Simulation summary

Q: What does r²SCAN give for LuAgS₂ (lutetium silver sulfide) (I4₁md)?
A: The bulk modulus K is 73 GPa.

Q: What does HSEsol give for Rb2TlScI6 (Fm-3m)?
A: The ΔEf is -1.32 eV atom⁻¹.

Task: estimate the HSEsol result for BaZnS₂ (barium zinc sulfide) (P3₁21).
Answer: calculated smallest direct band-gap energy Eg,dir 3.85 eV, mass per unit volume 4.20 g cm⁻³ and decomposition energy (negative if stable) 60 meV per atom

Task: estimate the r²SCAN result for LaRe₄Si₂ (lanthanum rhenium silicide) (Cmmm).
Answer: mass per unit volume 12.77 g cm⁻³, decomposition energy (negative if stable) -49 meV per atom, cohesive energy of the solid 6.67 eV atom⁻¹ and D(EF) 0.56 per eV per atom

Q: What does a fit to the RPA's screening (on r2SCAN's bands) give for indium sulfide bromide (InSBr) (P2₁/m)?
A: The screening parameter μ is 1.21 Å⁻¹.

Q: What does G0W0@HSE06 give for CoF2 (P42/mnm) (start: HSE06)?
A: The G₀W₀(HSE06) fundamental gap is 6.99 eV, the minimum spin-conserving direct band gap (HSE06+G0W0) is 7.10 eV, the exchange splitting of the conduction band minimum from G0W0 on top of HSE06 is 0.00 eV and the splitting between majority- and minority-spin valence band edges in HSE06-based G0W0 is 0.00 eV.

Q: What does r2SCAN+rVV10 give for Rb₃VO(CO₃)(O₂)₂ (Cm)?
A: The total magnetic moment per atom is 0.00 Bohr magnetons per atom.

Q: What does r²SCAN give for NaF(BF₄) (P-1)?
A: The bulk modulus K is 17 GPa.

Task: estimate the r²SCAN result for Na4SnS4 (P-421c).
Answer: bulk modulus K 26 GPa

Q: What does r2SCAN+U give for Sr₂CoO₂Cl₂ (I4/mmm)?
A: The total magnetic moment per atom is 0.00 Bohr magnetons per atom.

Task: estimate the r²SCAN result for ordered Cs₀.₂K₀.₈F (I4/mmm).
Answer: mass per unit volume 3.05 g cm⁻³, decomposition energy (negative if stable) 38 meV per atom and cohesive energy of the solid 3.72 eV atom⁻¹

Task: estimate the HSE result for lutetium phosphate (LuPO₄) (I4₁/a).
Answer: calculated smallest direct band-gap energy Eg,dir 7.91 eV
As measured, LuPO4 (I41/amd) has an optical gap of 8.6 eV (host exciton creation energy).